When As2Se3 (P-3m1) (+1.6% biaxial strain parallel to (0001)) is calculated with r2SCAN+D3(BJ), the volume is 24 Å³ per atom. When unstrained As2Se3 (P21/c) is measured, the volume is 25.93 Å³/atom (diffraction).
When Mg4ZnCd3Hg4 (P-43m) is calculated with PET-OMAD-S (machine-learned potential), the volume is 23 Å³ per atom.
We ran DFT-HSE06 on Ga5AlP4As2 (P3m1) (+2% uniaxial strain along [11-20]) and found that its theoretical band gap is 1.1 eV.
We ran DFT-r2SCAN on ordered MgS0.6Se0.4 (Cm) (remark: without LO-TO splitting) and found that its highest zone-center phonon frequency is 367 cm⁻¹.